[PBEsol] Mg3CdTeS3 (R3m): atomic volume = 25.4 Å^3/atom
[MS1] SrSnS2 (#6): atomic volume = 27.2 Å^3/atom
[HSE06] Ir2InPb (#123): atomic volume = 17.7 Å^3/atom
[PBEsol+U] ordered ZnS0.5Se0.5 (#115): atomic volume = 20.3 Å^3/atom
[r2SCAN] Ti2GaS (R3m): atomic volume = 16.1 Å^3/atom
[EAM (force field)] Ni7Au (#225): atomic volume = 11.6 Å^3/atom
[MS1] GaAl2BN4 (#82), at p = 4 GPa: atomic volume = 9.2 Å^3/atom
[PET-OMat-S (machine-learned potential)] SrMgRh2Ge2 (#164): atomic volume = 19.8 Å^3/atom
[PBEsol] Li2MgBrCl3 (#38): atomic volume = 20.0 Å^3/atom
[PBEsol] Rb2AgAuTe2 (#187): atomic volume = 33.1 Å^3/atom
[LDA] PbSnSSe (#10), -1% strain applied along the [100] axis: atomic volume = 25.7 Å^3/atom
[PET-OMat-S (machine-learned potential)] ZrZnCu4 (#216): atomic volume = 13.9 Å^3/atom
[HSE06] SrRhSi (#129): atomic volume = 24.5 Å^3/atom
[r2SCAN] diamond (C), +2.4% strain applied along the [111] axis: atomic volume = 5.8 Å^3/atom [observed: unstrained C (Fd-3m): volume 5.67 Å³/atom (303 K, diffraction)]
[PBEsol] Zn2OS (#122), -1.2% (100) biaxial strain: atomic volume = 14.9 Å^3/atom
[r²SCAN+SOC] CaZn2SnSi (#119): atomic volume = 20.6 Å^3/atom
[HSE06+D3] TiSe2Br2 (#12): atomic volume = 26.0 Å^3/atom
[r2SCAN] VPd2 (Immm), -0.8% uniaxial strain along [001]: atomic volume = 14.1 Å^3/atom [observed: unstrained VPd2 (Immm): volume 14.18 Å³/atom (diffraction)]
[CHGNet 0.3.0 (machine-learned potential)] ordered In0.5Ga0.5N (#122): atomic volume = 13.7 Å^3/atom
[HSE06] Ba2Sr2AsSbI2 (#10): atomic volume = 41.8 Å^3/atom
[mBEEF] ZrSi2 (#180): atomic volume = 16.4 Å^3/atom [observed: ZrSi2 (Cmcm): volume 16.79 Å³/atom (diffraction)]
[HSE06] AgInTe2O8 (C2/m), -1.5% biaxial strain in the (001) plane: atomic volume = 17.1 Å^3/atom
[HSE06+D3(BJ)] ScAs3S6 (#160): atomic volume = 19.4 Å^3/atom
[PET-OMat-S (machine-learned potential)] TaWPt6 (#187): atomic volume = 15.7 Å^3/atom